DFT results

trigonal HgZn5S3Se3 [P3m1] was studied in WC, where its formation energy equals -0.6 eV per atom.
Within AM05, rhombohedral MoW2N3 [R32] is found to have a formation energy of -0.3 eV per atom.
Within PET-MAD-S 1.6 (machine-learned potential), monoclinic Cd3AlGa2Sb3Te3 [Cm] is found to have a transverse speed of sound in a polycrystal of 1.945 km/s and an elastic Debye temperature of 203.4 K.
Within r²SCAN+D3(BJ), monoclinic Hf3Te2SH3Br3 [Cm] is found to have a formation energy of -1.2 eV per atom.
monoclinic ScYSe3 [P2_1/m] (in the ScBiSe3 lattice) was studied in DFT-HSE06, where its lowest optical phonon at the zone centre (negative if imaginary) equals 45.63 cm⁻¹.
Within DFT-r2SCAN, AgHg2TlSe2S2 [Cm] is found to have a lowest optical phonon at the zone centre (negative if imaginary) of 13.63 cm⁻¹.
Within WC, HfPtZn2 [F-43m] is found to have a lowest optical phonon at the zone centre (negative if imaginary) of 124.2 cm⁻¹.
orthorhombic BN [Fmm2] was studied in GFN1-xTB (tight binding), where its volume equals 9 Å³ per atom. In the lab, BN (F-43m) shows a volume of 5.91 Å³/atom (diffraction).
Ru2GeSb [Pmc21] was studied in HISS+SOC, where its calculated band gap equals 0.0 eV.
TaWN2 [P31m] was studied in DFT-HSE06, where its calculated band gap equals 0.0 eV.
Within PET-MAD-S 1.6 (machine-learned potential), cubic HfAuAl [F-43m] is found to have a formation energy of -0.5 eV per atom.
tetragonal Sr2ZnTe2F2 [P-4m2] (under biaxial strain of +1.2% in the (100) plane) was studied in DFT-r2SCAN, where its volume equals 24 Å³ per atom.
Sc2O2Se [P-3m1] was studied in DFT (LDA), where its formation energy equals -3.3 eV per atom.
Within optB88-vdW, rhombohedral NbN [R3m] is found to have a volume of 11 Å³ per atom. Experimentally, NbN (Fm-3m) has a volume of 10.57 Å³/atom (diffraction).
Within DFT (LDA), 1T-TaSe2 [P-3m1] (-2% uniaxial strain along [1-100]) is found to have a density of states within about 0.2 eV of the Fermi level of 0.461 states/eV per atom, a mean Fermi velocity of 6.115 10⁵ m/s, an energy relative to the unstrained cell of 3.983 meV/atom and a uniaxial stress, positive in tension of -3.084 GPa.
tetragonal ordered SrGa1.5Al2.5 [P-4m2] was studied in DFT-r2SCAN, where its formation energy equals -0.4 eV per atom.
Within AM05, cubic Ta2WCo [Fm-3m] (in the Ta2WRu lattice) is found to have a calculated band gap of 0.0 eV.
Within MS2, rhombohedral Na3AuSe2 [R-3c] (remark: doubtful: it includes the strain energy of another functional's geometry) is found to have a formation energy of -0.9 eV per atom.
Within SevenNet-l3i5 (machine-learned potential), tetragonal Sr2Pt2GaGe [P4mm] (remark: doubtful: it relaxed to a cell whose proportions differ from the given one's by over 8%; without LO-TO splitting) is found to have a highest zone-center phonon frequency of 185 cm⁻¹.
Within SCAN+rVV10, rhombohedral YCrO3 [R-3c] (remark: not the ground state) is found to have a formation energy of -3.3 eV per atom.
Y3Cd2Ag [P4/mmm] was studied in DFT (LDA), where its density of states within about 0.2 eV of the Fermi level equals 1.037 states/eV per atom.
Within r²SCAN+rVV10, cubic LaFeO3 is found to have a volume of 12 Å³ per atom. As measured, LaFeO3 (Pnma) has a volume of 12.10 Å³/atom (50 K, diffraction).
Within RS-DDH, monoclinic GeClBr [C2/m] is found to have a calculated smallest direct gap of 3.966 eV.
Within SCAN, orthorhombic Sr2PtP [Amm2] is found to have a density of states within about 0.2 eV of the Fermi level of 0.563 states/eV per atom and a mean Fermi velocity of 3.055 10⁵ m/s.